{"compound": "alpha-CdSO4", "experimental value": "formation enthalpy -926.17 kJ/mol (298 K)", "method": "r²SCAN+rVV10", "E_form [eV/atom]": -1.6}
{"compound": "Mg(ClO4)2", "space_group": "P21/c", "method": "r2SCAN", "net magnetic moment μ [μ_B/atom]": 0.0}
{"compound": "NaBaSc(BO3)2", "space_group": "R-3", "method": "r2SCAN", "net magnetic moment μ [μ_B/atom]": 0.0}
{"compound": "TmBiS3 (thulium bismuth sulfide)", "space_group": "R-3", "method": "a learned potential, on slabs that it relaxed and DFT didn't", "mean surface energy γ of the equilibrium morphology (slabs relaxed by ML force field, not by DFT) [J/m2]": 0.50, "surface area share of the dominant form in the equilibrium morphology (slabs relaxed by ML potential, not DFT) [%]": 53, "Wulff shape flatness (MLIP-relaxed slabs, no DFT relaxation)": 1.42, "equilibrium morphology elongation (slabs optimised with an ML potential, not with DFT)": 1, "Wulff shape sphericity (MLIP-relaxed slabs, no DFT relaxation)": 0.88}
{"compound": "silicon containing 10^18.7 In atoms/cm³ and 10^20 Sn atoms/cm³ as grown in a 10^0 bar hydrogen ambient at 750 °C", "method": "HSE (25% exact exchange in Si, 33% in Ge) defect energies with mass action", "log10 hole carrier concentration (cm-3)": 17.89, "log10 of the number of compensating elementary charges per cm³": 12.32}
{"compound": "SrAgSF", "space_group": "Ibca", "method": "HSE06", "theoretical VBM–CBM gap [eV]": 3.4}
{"compound": "intermetallic LaNiCu4", "space_group": "P-6m2", "method": "r2SCAN", "crystallographic density D_x [g/cc]": 8.29, "formation energy ΔE_cp relative to the most competing phases [meV atom⁻¹]": -3, "cohesion energy [eV/atom]": 4.20, "electronic density of states at the Fermi level N(E_F) [per eV per atom]": 0.47}
{"compound": "1.1 µm of Ga2AsP, doped to 1e15 cm⁻³", "method": "band-to-band tunnelling in the simulated diode, from HSE06-matched PBE bands", "remark": "an upper limit", "log10 tunnel current at BV [A/cm²]": -20}
{"compound": "ZnO, doped with 10^15.3 cm⁻³ Na, grown at 1000 °C with anion share 0.8 and 10^0 bar of hydrogen, annealed at 900 °C", "method": "Our DFT code (r²SCAN)", "remark": "hydrogen from H2 or its compound with the anion, whichever gives it the lower chemical potential", "Fermi energy at room temperature [eV]": 0.280, "acceptor ionisation energy [eV]": 0.234, "log10 dopant solubility [cm^-3]": 19.99}
{"compound": "Gd2Co2I", "space_group": "P-6m2", "method": "r2SCAN", "atomic volume [Å³/atom]": 24}
{"compound": "NaVN2 (sodium vanadium nitride)", "space_group": "R-3m", "method": "r2SCAN", "net magnetic moment μ [μ_B/atom]": 0.0}
{"compound": "intermetallic Co2PtCu", "space_group": "P-3m1", "method": "r2SCAN", "atomic volume [Å³/atom]": 12}
{"compound": "ordered Rb0.5K0.5SrF3", "space_group": "Pmc21", "method": "r2SCAN", "net magnetic moment μ [μ_B/atom]": 0.0}
{"compound": "V3W2Si3 (vanadium tungsten silicide)", "space_group": "P3", "method": "r2SCAN", "E_form [eV/atom]": -0.4}
{"compound": "MoTe2:Nb (N_Nb = 10^18.5 cm⁻³, T_growth = 475 °C, anion share = 0.6)", "method": "VASP (PBEsol with hybrid band edges)", "remark": "an upper limit", "log10 of the number of compensating elementary charges per cm³": 12}
{"compound": "[Ca(pz)2(SiF6)] (pz = pyrazine)", "method": "VASP (PBE-D3)", "pore limiting diameter (PLD) [Å]": 4.05, "binding energy of CO2 [kJ mol⁻¹]": 30.5, "binding energy of C2H2 [kJ mol⁻¹]": 43.6}
{"compound": "InSe:Cd (N_Cd = 10^17.8 cm⁻³, T_growth = 650 °C, anion share = 1)", "method": "HSE06 defect energies with PBEsol spin-orbit shift", "acceptor ionisation energy [eV]": 0.137}
{"compound": "(001)-oriented intermetallic NaHf4Ru3Au2 surface", "space_group": "P4/mmm", "system": "different surface termination", "method": "r2SCAN", "surface energy γ [J/m2]": 0.8}
{"compound": "Rh3PbB (rhodium lead boride)", "space_group": "Pm-3m", "system": "compare: mixture", "method": "RPBE", "RPBE band gap [eV]": 0.00}
{"compound": "ordered Na2Mg0.5Hg0.5F4", "space_group": "P-1", "method": "HSE06", "theoretical min. direct gap [eV]": 5.19}
{"compound": "synthetic diamond (C) grown at 1300 °C and containing boron impurities at 10^19 per cm³", "method": "Our DFT code (r²SCAN)", "remark": "an upper limit", "log10 of the number of compensating elementary charges per cm³": 12}
{"compound": "2H-CuAlO2", "space_group": "P63/mmc", "method": "HSE06", "theoretical VBM–CBM gap [eV]": 3.5}
{"compound": "(110)-oriented intermetallic AuBe2 surface", "space_group": "Fd-3m", "method": "PBE", "surface energy γ [J/m2]": 1.6}
{"compound": "(11-21)-oriented intermetallic SrPd5 surface", "space_group": "P6/mmm", "method": "r2SCAN", "surface energy γ [J/m2]": 1.4}
{"compound": "H|Ge2Si2|H at +1% strain with 6×10¹² electrons per cm²", "method": "Our DFT code (LDA, rigid bands)", "Stark shift ΔE_g [meV]": 69, "gate-stack CET [nm]": 1.80}
{"compound": "Ti3Mo2Si3 (titanium molybdenum silicide)", "space_group": "P63/mcm", "method": "r2SCAN", "crystallographic density D_x [g/cc]": 5.79, "formation energy ΔE_cp relative to the most competing phases [meV atom⁻¹]": 39, "cohesion energy [eV/atom]": 5.59, "electronic density of states at the Fermi level N(E_F) [per eV per atom]": 0.43}
{"compound": "Heusler Ni2TiGa", "space_group": "Fm-3m", "experimental value": "volume 12.71 Å³/atom (diffraction)", "method": "r2SCAN", "atomic volume [Å³/atom]": 12}
{"compound": "PrPt3P", "space_group": "P4/nmm", "system": "(201) surface", "method": "RPBE", "RPBE-calculated hydrogen adsorption energy ΔE_H* [eV]": -0.22, "CH3 adsorption energy (RPBE) [eV]": 0.45, "H adsorption energy minus CH3 adsorption energy (RPBE) [eV]": -0.67}
{"compound": "SnTaS2 (tin tantalum sulfide)", "space_group": "P63/mmc", "experimental value": "density 7.31 g/cm³ (density from cell, neutron powder diffraction)", "method": "r2SCAN", "crystallographic density D_x [g/cc]": 7.18, "formation energy ΔE_cp relative to the most competing phases [meV atom⁻¹]": 2, "cohesion energy [eV/atom]": 5.23, "electronic density of states at the Fermi level N(E_F) [per eV per atom]": 0.25}
{"compound": "TiW2B4 (titanium tungsten boride)", "space_group": "Immm", "method": "r2SCAN", "atomic volume [Å³/atom]": 10}
{"compound": "V4ZnGe3 (vanadium zinc germanide)", "space_group": "I4/mcm", "method": "r2SCAN", "atomic volume [Å³/atom]": 14}
{"compound": "intermetallic Lu2YPt", "space_group": "Pnma", "method": "r2SCAN", "crystallographic density D_x [g/cc]": 10.07, "formation energy ΔE_cp relative to the most competing phases [meV atom⁻¹]": 22, "cohesion energy [eV/atom]": 5.38, "electronic density of states at the Fermi level N(E_F) [per eV per atom]": 1.00}